Calculations on trigonal W₃TaSSe₇ (P3m1, #156) ([11-20] axis strained uniaxially by -0.5%) with GFN1-xTB (tight binding) yield a volume per atom of 18.4 Å³/atom.
Calculations on triclinic C₁₂H₁₂Br₄CuN₂ (P-1, #2) (at 8 GPa) with rVV10 yield a volume per atom of 9.7 Å³/atom. As measured, C12H12Br4CuN2 (P-1) at ambient pressure has a volume of 12.62 Å³/atom (120 K, diffraction).
Calculations on tetragonal NbO (I-4m2, #119) with PBEsol yield a volume per atom of 12.4 Å³/atom. Measurements on NbO (Pm-3m) find a volume of 12.44 Å³/atom (diffraction).
With PBEsol, we obtain for LiLu2NbO6 (P21/c) a volume per atom of 11.4 Å³/atom.
With vdW-DF3-opt1, we obtain for tetragonal BiIn₃Te₂ (I4/mmm, #139) a volume per atom of 29.9 Å³/atom.
With PBEsol, we obtain for A15 Nb3Ge (Pm-3n) (-1.5% biaxial strain in the (111) plane) a volume per atom of 16.4 Å³/atom. When unstrained Nb3Ge (Pm-3n) is measured, the volume is 17.25 Å³/atom (diffraction).
Calculations on trigonal GaYN₂ (P3m1, #156) with SCAN yield a volume per atom of 14.7 Å³/atom.
With PBEsol, we obtain for rhombohedral GaCrMn₂O₆ (R3, #146) a volume per atom of 9.7 Å³/atom.
Calculations on Cd2SO4 (P2/c) with MACE-MPA-0+D3(BJ) (machine-learned potential) (remark: doubtful) yield a volume per atom of 16.9 Å³/atom.
Calculations on tetragonal CSe₂ (P4₂/mnm, #136) with r2SCAN+D3(BJ) yield a volume per atom of 30.7 Å³/atom.
With HSE06, we obtain for tetragonal CdAg₆Ge (P4/mmm, #123) a volume per atom of 18.0 Å³/atom.
With PET-MAD-S 1.6 (machine-learned potential), we obtain for tetragonal SnNb (I4/mmm, #139) a volume per atom of 22.7 Å³/atom.